crystal  symmetry  case  theory  remark  result  experimental value
L12 TaCo3  -  P = 3 GPa  PBEsol  -  volume 11 Å3/atom  TaCo3 (Pm-3m) at ambient pressure: volume = 12.36 Å³/atom (diffraction)
GaS (gallium(II) sulfide)  -  2D sheet, with the lattice vectors of GaSe  PBEsol  -  valence band maximum below the vacuum level 6.1 eV  -
spinel cobalt orthosilicate  -  -  PBEsol  -  volume 9 Å3/atom  Co2SiO4 (Pnma): volume = 10.54 Å³/atom (diffraction)
CsPbCl2Br  P4/mmm, #123  -3% [100] uniaxial strain, lateral dimensions fixed  revPBE  -  harmonic mean of the directional hole effective masses 0.166 m0  -
LuBiSc2O6  R32, #155  -  PBE  -  ΔHf -2.8 eV per atom  -
Ir2Co3  Immm, #71  ε_biax = -0.75% in the (001) plane  r2SCAN  -  electronic density of states near the Fermi level (within about 0.2 eV) 1.055 states/eV per atom; spin polarisation near the Fermi level -35.27 %; largest local spin magnetic moment μ_spin 1.980 μB  -
Sn3GeSi2N8  Pm, #6  (001) plane strained biaxially by +2%, remaining dimensions unchanged  PBE  -  calculated Eg (direct) 0.809 eV  -
tyrrellite (CuCo2Se4)  -  -  PBEsol  doubtful: it includes the strain energy of another functional's geometry  ΔHf -0.4 eV per atom  -